Computed values

HSE06 hybrid DFT predicts that a sheet of AsO2 has a calculated widest gap near the Fermi level of 5.470 eV and a calculated gap between filled and empty levels of 5.470 eV.

DFT (PBEsol) gives bismuth at the tin position in SnSi₅C₆ in P4̄m2, no. 115 (site fraction 1/4) a calculated widest gap near the Fermi level of 1.010 eV and a calculated gap between filled and empty levels of 0.000 eV.

HSE06 hybrid DFT predicts that cadmium at the sodium position (7-fold site) in Na₂PdS₂ in Cmc2₁, no. 36 (site fraction 1/12) has a calculated widest gap near the Fermi level of 1.764 eV and a calculated gap between filled and empty levels of 0.000 eV.

r2SCAN+rVV10 gives Cd₅ZnSTe₅ in Pmm2, no. 25 a calculated widest gap near the Fermi level of 1.105 eV and a calculated gap between filled and empty levels of 1.105 eV.

HSE06 hybrid DFT gives K substituting for Ba in Ba2In2O5 in C2/m (12.5% K) a calculated widest gap near the Fermi level of 2.251 eV, a calculated gap between filled and empty levels of 2.251 eV, a net spin moment of the cell of 1 μB and a largest spin moment on one atom of 0.607 μB. When Ba2In2O5 (Ima2) is measured, the optical gap is 2.94 eV (at an unstated temperature, by diffuse reflectance spectroscopy, on a polycrystal).

HSE06 hybrid DFT gives Mg₁₆O₄AsS₁₁ in Cm, no. 8 a calculated widest gap near the Fermi level of 1.527 eV, a calculated gap between filled and empty levels of 1.527 eV and a largest spin moment on one atom of 0.475 μB.

AM05 predicts that calcium at the sodium position in NaC₂O₂ in P2₁/c, no. 14 (site fraction 1/8) has a calculated widest gap near the Fermi level of 2.251 eV and a calculated gap between filled and empty levels of 0.000 eV.

r2SCAN+D3(BJ)-ATM gives tin at the aluminum position in BaAlBO₃F₂ in P6̄2c, no. 190 (site fraction 1/6) a calculated widest gap near the Fermi level of 3.660 eV and a calculated gap between filled and empty levels of 0.630 eV. When undoped BaAlBO3F2 (P-62c) is measured, the optical gap is 7.52 eV (UV absorption edge).

r2SCAN+D3(BJ) gives Zn₂PBr in I4̄2d, no. 122 a calculated widest gap near the Fermi level of 2.332 eV and a calculated gap between filled and empty levels of 2.332 eV.

DD-RSH-CAM gives a neutral P vacancy in Al7P2As5 in Imm2 (28-atom cell) a calculated widest gap near the Fermi level of 0.683 eV, a calculated gap between filled and empty levels of 0.479 eV, a net spin moment of the cell of 1 μB and a largest spin moment on one atom of 0.093 μB.

DFT-LDA predicts that antimony at the germanium position in GeClBr in Pmn2₁, no. 31 (site fraction 1/8) has a calculated widest gap near the Fermi level of 0.926 eV and a calculated gap between filled and empty levels of 0.000 eV.

vdW-DF-cx gives a neutral nitrogen vacancy (site 1 of 3) in B₃N₂P in C222, no. 21 (simulation box of 72 atoms) (remark: doubtful) a calculated widest gap near the Fermi level of 0.453 eV.

mTASK predicts that neutral interstitial lithium in Ga₂Al₄AsSb₅ in Pmm2, no. 25 (simulation box of 24 atoms) has a calculated widest gap near the Fermi level of 1.410 eV and a calculated gap between filled and empty levels of 0.000 eV.

HSE06 hybrid DFT gives Pb₆Se₅Te in Pmmm, no. 47 a calculated widest gap near the Fermi level of 0.630 eV and a calculated gap between filled and empty levels of 0.630 eV.

HSE06 hybrid DFT gives tellurium at the iodine position in FrIBrCl in R3m, no. 160 (site fraction 1/8) a calculated widest gap near the Fermi level of 1.129 eV, a net spin moment of the cell of 1 μB and a largest spin moment on one atom of 0.570 μB.

DD-r2SCANH predicts that Ba substituting for K in K2B2S7 in P-1 (1 in 8) has a calculated widest gap near the Fermi level of 2.726 eV, a calculated gap between filled and empty levels of 2.726 eV, a net spin moment of the cell of 1 μB and a largest spin moment on one atom of 0.260 μB.

TASK predicts that SrGa₂S₄ (strontium thiogallate) in Cccm, no. 66 has a calculated widest gap near the Fermi level of 3.849 eV and a calculated gap between filled and empty levels of 3.849 eV. Experimentally, SrGa2S4 (orthorhombic, Fddd) has a band gap of 4.4 eV.

HSE06 hybrid DFT gives tungsten at the barium position in NiAs-type barium monoxide in P6₃/mmc, no. 194 (site fraction 1/18) (remark: doubtful: the moment doesn't fit the electron count, so bands are partly filled on this k-mesh) a calculated widest gap near the Fermi level of 2.369 eV, a calculated gap between filled and empty levels of 0.000 eV, a net spin moment of the cell of 2.75 μB and a largest spin moment on one atom of 1.341 μB. Experiment gives undoped BaO (rocksalt, Fm-3m) a band gap of 4.0 eV.

HSE06 hybrid DFT gives substitutional iron (6-fold site) in alpha-boron (site fraction 1/48) a calculated widest gap near the Fermi level of 1.138 eV, a calculated gap between filled and empty levels of 1.138 eV, a net spin moment of the cell of 1 μB and a largest spin moment on one atom of 0.849 μB. Measurements on undoped B (phase not stated) find a band gap of 1.55 eV (298 K).

B1WC predicts that a neutral iron vacancy in FeAl₂ in Fddd, no. 70 (simulation box of 48 atoms) has a calculated widest gap near the Fermi level of 0.216 eV and a calculated gap between filled and empty levels of 0.216 eV.

HSE06 hybrid DFT predicts that F substituting for O (next to 1 Pt and 2 Sn) in SnPtO4 in I41md (1 in 16) has a calculated widest gap near the Fermi level of 1.767 eV.

r2SCAN meta-GGA gives gold at the manganese position in Na₂PbMnCl₆ in R3, no. 146 (site fraction 1/4) a calculated widest gap near the Fermi level of 2.614 eV and a calculated gap between filled and empty levels of 0.000 eV.

PBE0 predicts that neutral antisite strontium on the calcium sublattice in SrCaMgPAs in Cmc2₁, no. 36 (simulation box of 60 atoms) has a calculated widest gap near the Fermi level of 2.515 eV and a calculated gap between filled and empty levels of 2.515 eV.

HISS gives a neutral Na-on-Li antisite in NaLiSiH6 in P312 (72-atom cell) a calculated widest gap near the Fermi level of 3.886 eV and a calculated gap between filled and empty levels of 3.886 eV.